Computed values

crystal; symmetry; system; theory; remark; result; lab value
C7H11NO5; P-1; -; r2SCAN+D3(BJ); -; longest distance from C to its first shell of neighbours 1.400 Å; -
Fe3Pd; P2/m; -; PET-OMat-S (machine-learned potential); without LO-TO splitting; highest zone-center phonon frequency 266 cm-1; -
La4AsPTe2; Pmm2; (001) in-plane biaxial strain of -3%; optB88-vdW; -; density of states within about 0.2 eV of the Fermi level 0.293 states/eV per atom; -
AlCu5; P2/m; -; optB86b-vdW; -; density of states within about 0.2 eV of the Fermi level 0.273 states/eV per atom; -
Ti8Ni; I4/mmm; -; MACE-MPA-0 (machine-learned potential); -; volume 16.0 Å³/atom; -
ordered MoTe1.25S0.75; Cm; -; r2SCAN+rVV10; -; mean distance from the Mo site to its first shell of neighbours 2.578 Å; -
NiGeTe2; P4/nmm; -; rev-vdW-DF2; -; volume 24.5 Å³/atom; -
BaZnO2; P4/nmm; -; r²SCAN; -; volume 15.1 Å³/atom; BaZnO2 (P3121): volume 17.00 Å³/atom (diffraction)
rhombohedral KNbO3; R3m; -4.5% biaxial strain in the (11-20) plane, other dimensions held; PET-OMAD-S (machine-learned potential); -; "energy relative to the unstrained cell 62.19 meV/atom; mean in-plane stress, positive in tension -20.33 GPa"; -
FePdNi; Cmcm; -; PET-OMat-S (machine-learned potential); without LO-TO splitting; highest zone-center phonon frequency 262 cm-1; -
Sr3Sc2Cr2As2O5; I4/mmm; -; SevenNet-l3i5 (machine-learned potential); -; lowest optical phonon at the zone centre (negative if imaginary) -50.24 cm⁻¹; -
C18H12Br4; P-1; (001) in-plane biaxial strain of +2.4%; r2SCAN+D3(BJ); -; calculated band gap 1.52 eV; -
ordered ZrI0.5Cl0.5Br2; Cm; 33% unlike-species pairs, Cm ordering; r2SCAN+D3(BJ); -; formation energy -1.78 eV/atom; -
Cs2HfF4Br2; C2/m; (001) in-plane biaxial strain of +1%; PBEsol; -; "energy relative to the unstrained cell 0.227 meV/atom; mean in-plane stress, positive in tension 0.223 GPa"; -
Pt2Sn3; P2_1/m; -; r²SCAN; -; formation energy -0.45 eV/atom; -
Co2ZrSi2; I4/mmm; under uniaxial strain of -1% in the [100] direction; TPSS; -; density of states within about 0.2 eV of the Fermi level 0.480 states/eV per atom; -
Hf2VS2Se4; Cm; (001) in-plane biaxial strain of +2%; r2SCAN+D3(BJ); -; volume 23.2 Å³/atom; -
TaPt4Se8Te2; P3m1; -; r2SCAN+D3(BJ); -; "elastic constant C33 24.38 GPa; elastic constant C44 18.60 GPa; Poisson's ratio (Hill average) 0.240"; -
ordered SnSe0.6Te0.4; C2/m; at 1.5 gigapascals; r²SCAN; -; "lattice constant a 14.33 Å; lattice constant b 4.321 Å; lattice constant c 10.51 Å; density 6.357 g/cm³; mean distance to the nearest neighbour 3.001 Å; mean distance from the Sn site to its 6 nearest neighbours 3.053 Å"; -
MoCu2Al; P4/mmm; -; PET-OMat-S (machine-learned potential); without LO-TO splitting; highest zone-center phonon frequency 297 cm-1; -
MnWP2; P63/mmc; -; PBEsol; -; "density of states within about 0.2 eV of the Fermi level 0.501 states/eV per atom; largest spin moment on one atom 1.610 μB; magnetocrystalline anisotropy (positive for an easy axis) -0.160 meV/atom; magnetocrystalline anisotropy per volume (positive for an easy axis) -1.942 MJ/m³; orbital moment of the most magnetic element 0.015 μB; shear modulus (Hill average) 136.8 GPa"; -
CoGaGe; Pnma; -; vdW-DF-cx; doubtful: it includes the strain energy of another functional's geometry; formation energy -0.22 eV/atom; -
BeNaAgSiSe4; I-4; 100% unlike-species pairs, I-4 ordering; HSE06; -; "lattice constant a 6.123 Å; lattice constant c 9.828 Å; density 4.361 g/cm³; mean distance to the nearest neighbour 2.370 Å"; -
Zn3SeTe2; C222; biaxially strained by +1.5% in the (001) plane, cell otherwise fixed; HSE06; -; calculated band gap 1.00 eV; -